- cristobalite-type NOP (No. 24), neutral N vacancy, 48 atoms per supercell: vdW-DF total spin magnetic moment of the cell 1 Bohr magnetons, maximum site-projected spin moment 0.291 Bohr magnetons
- Gadox (Gd$_{2}$O$_{2}$S), (10$\bar{1}$1) face, film thickness 11.8 Å: HSE06 hybrid DFT theoretical band-gap energy 0.98 eV; vs observed: bulk Gd2O2S (P-3m1): optical gap 4.6 eV (roughly, at an unstated temperature)
- MoRh$_{2}$ (No. 63), neutral Rh vacancy (next to 4 Mo and 8 Rh), in the rhodium-rich limit, using a cell of 36 atoms: OFR2 (remark: doubtful: it includes the strain energy of another functional's geometry) formation enthalpy 2.53 eV
- CrN$_{6}$W$_{5}$ (No. 156), neutral W-on-Cr antisite, 48 atoms per supercell: r2SCAN meta-GGA mean density of states in a window of roughly ±0.4 eV centred on E$_{F}$ 0.584 states/eV per atom, electron spin polarization in an energy window around E$_{F}$ 0.24 %, total spin magnetic moment of the cell 6.289 Bohr magnetons, maximum site-projected spin moment 1.725 Bohr magnetons
- In$_{4}$Ir$_{2}$Y$_{5}$ (No. 55), neutral In vacancy (13-fold site), 44 atoms per supercell: r2SCAN meta-GGA mean density of states in a window of roughly ±0.4 eV centred on E$_{F}$ 0.545 states/eV per atom
- NbSnY (No. 129): r2SCAN meta-GGA atomic volume 24.0 A^3/atom
- AlIr$_{3}$Rh$_{3}$Ti (No. 69): r2SCAN meta-GGA ΔH$_{f}$ -0.59 eV atom⁻¹
- (010) Cl$_{3}$HgTl surface (No. 62), film thickness 4.3 Å: HISS electron affinity χ 3.36 eV
- scandium monoselenide (No. 187), I substitutional on Se, 1/18 substitution: r2SCAN meta-GGA mean density of states in a window of roughly ±0.4 eV centred on E$_{F}$ 0.981 states/eV per atom
- (10$\bar{1}$0) silver monofluoride surface (No. 194), film thickness 10.6 Å: DFT-LDA (remark: doubtful: it includes the strain energy of another functional's geometry) E$_{surf}$ 0.50 J/m2
- (100) Ga$_{2}$GeMgN$_{4}$ surface (No. 121), film thickness 6.9 Å: HSE12 electron affinity χ 5.71 eV
- YTaAl (P4/nmm), (100) surface, 10.1 Å film: vdW-DF (remark: doubtful: it includes the strain energy of another functional's geometry) E$_{surf}$ 1.59 J/m2
- Hf2CuZn6 (P-3m1): HSE06 hybrid DFT theoretical band-gap energy 0.00 eV
- Al$_{3}$P$_{2}$Sb (No. 119), Hg substitutional on Al (next to 2 P and 2 Sb), 1/15 substitution: vdW-DF-cx theoretical maximum bandgap in the neighbourhood of the Fermi energy 0.500 eV, theoretical gap between the highest occupied and lowest unoccupied levels 0.000 eV
- Ga$_{2}$PdY (No. 63): DFT (PBEsol) mean density of states in a window of roughly ±0.2 eV centred on E$_{F}$ 0.419 states/eV per atom
- HgSe$_{2}$TeZn$_{2}$ (No. 156), In substitutional on Zn (next to 4 Se), 1/8 substitution: SOGGA theoretical gap between the highest occupied and lowest unoccupied levels 0.000 eV
- AlLaSi$_{2}$ (No. 164): HSE06 hybrid DFT theoretical band-gap energy 0.00 eV
- AsGa$_{4}$InP$_{4}$ (No. 160), neutral As-on-Ga antisite (site 4 of 4), 30 atoms per supercell: r2SCAN+D4 theoretical maximum bandgap in the neighbourhood of the Fermi energy 0.572 eV, theoretical gap between the highest occupied and lowest unoccupied levels 0.572 eV
- MgPt8 (I4/mmm): r2SCAN meta-GGA ΔH$_{f}$ -0.30 eV atom⁻¹
- Ga$_{4}$MgO$_{8}$Zn (No. 160): DFT (PBEsol) theoretical maximum bandgap in the neighbourhood of the Fermi energy 2.124 eV, theoretical gap between the highest occupied and lowest unoccupied levels 2.124 eV; vs observed: Zn0.5Mg0.5Ga2O4 (alloy, spinel, Fd-3m): optical gap 4.75 eV (single crystal, 298 K, direct, from α² extrapolation, optical absorption)
- FeGaMn$_{2}$N (No. 123): DFT (PBEsol) a-axis lattice constant 3.710 angstrom, unit-cell edge length c 3.714 angstrom
- Sb$_{2}$Sr$_{2}$Zn (No. 36): DFT (PBEsol) ΔH$_{f}$ -0.83 eV atom⁻¹
- (001) Al$_{4}$CrHf surface (No. 51), film thickness 6.6 Å: DFT (PBEsol) E$_{surf}$ 1.36 J/m2
- C$_{4}$HfTa$_{4}$V (No. 166): DFT (PBEsol) mean density of states in a window of roughly ±0.4 eV centred on E$_{F}$ 0.333 states/eV per atom